First-principles data

Hf2Te3 (I-4m2) was studied in rev-vdW-DF2, where its volume equals 29.9 Å³/atom.

The (401) surface plane of SbAs$_3$ (Cm, #8) was studied in r2SCAN+rVV10 (remark: may be polar), where its surface energy equals 0.51 J/m2.

Within r²SCAN, the (023) surface plane of Zr$_3$As (Cmcm, #63) is found to have a surface energy of 1.85 J/m2.

Within r²SCAN, Pt$_2$Si$_3$ (R-3m, #166) is found to have a net magnetic moment of 0.00 μB/atom.

MgZnP4 (P21/c) was studied in HSE, where its calculated least direct gap equals 1.58 eV.

Within r²SCAN, KSr$_4$P$_2$I$_3$ (Immm, #71) is found to have a density of 3.80 g/cm³, an energy above competing phases of 64 meV/atom and a cohesive energy of 3.48 eV/atom.

Within r2SCAN+rVV10, In$_2$Al$_4$As$_6$H (P1, #1) is found to have a volume of 22.3 Å³/atom.

CsPd$_5$AlS$_2$ (P4/mmm, #123) was studied in r²SCAN, where its shear modulus equals 30 GPa and its Young's modulus equals 78 GPa.

Within r²SCAN, RbSbF$_6$ (R-3, #148) is found to have a volume of 16.1 Å³/atom.

Within r²SCAN, K$_3$Ba(CN$_2$)(OCN)$_3$ (P1, #1) is found to have a hole self-trapping energy of 0.70 eV and a depth of the self-trapped hole's level of 1.53 eV.

Zr$_2$In$_5$Te$_2$ (I4/mmm, #139) was studied in r2SCAN+rVV10, where its volume equals 24.9 Å³/atom.

Within r²SCAN, LiZnGaAs2 (P-4m2) is found to have a volume of 19.5 Å³/atom.

Li$_2$Ba$_2$Mg$_2$Al$_2$GeSiN$_8$ (C2, #5) was studied in r²SCAN, where its calculated band gap equals 2.81 eV.

Within r²SCAN, the (011) surface of PaVO5 (P21/c) is found to have a surface energy of 0.72 J/m2.

Within G0W0 with spin-orbit coupling, tetragonal Ba$_2$YTaO$_6$ is found to have a calculated band gap of 5.52 eV. In the lab, Ba2YTaO6 (Fm-3m) shows a band gap of 4.6 eV (powder, diffuse reflectance).

K3Mo2O8 (C2/c) was studied in r2SCAN+U (remark: the magnetic order is undecided), where its net magnetic moment equals 0.08 μB/atom.

Heusler Co$_2$NbGa was studied in r²SCAN, where its density equals 8.96 g/cm³, its energy above competing phases equals -107 meV/atom, its cohesive energy equals 5.03 eV/atom and its states at Fermi level equals 0.20 per eV per atom.

Ni$_8$Ru (I4/mmm, #139) was studied in r²SCAN, where its largest atomic moment equals 1.55 μB, its magnetisation equals 0.92 T, its size of the spin polarisation at Fermi level equals 55 % and its lead of parallel spins over the best other order equals 79 meV per magnetic atom.

Within r2SCAN+U, La$_2$AlVO$_6$ (C2/m, #12) is found to have a shear modulus of 60 GPa and a Young's modulus of 162 GPa.

The (001) surface plane of MgTe$_2$O$_5$ (Pbcn, #60) (on: cation) was studied in r²SCAN, where its adsorption energy of H2O on a metal or metalloid ion equals -0.85 eV, its adsorption energy of NH3 on a metal or metalloid ion equals -0.74 eV and its adsorption energy of H2O on a metal or metalloid ion less that of NH3 equals -0.12 eV.

Within r²SCAN, BaZr$_4$N$_6$ (P2$_1$/m, #11) is found to have a bulk modulus of 137 GPa.

The (0001) surface plane of Sb$_7$Te (R3m, #160) was studied in r2SCAN+rVV10, where its surface energy equals 0.22 J/m2.

CuS (R-3m, #166) was studied in r²SCAN, where its formation energy equals -0.18 eV/atom. In experiments on CuS (P63/mmc), the formation enthalpy is -53.095 kJ/mol (298.15 K).

Zr$_2$CuZn$_2$Al (C2/m, #12) was studied in GGA-PBEsol, where its net magnetic moment equals 0.24 μB/atom.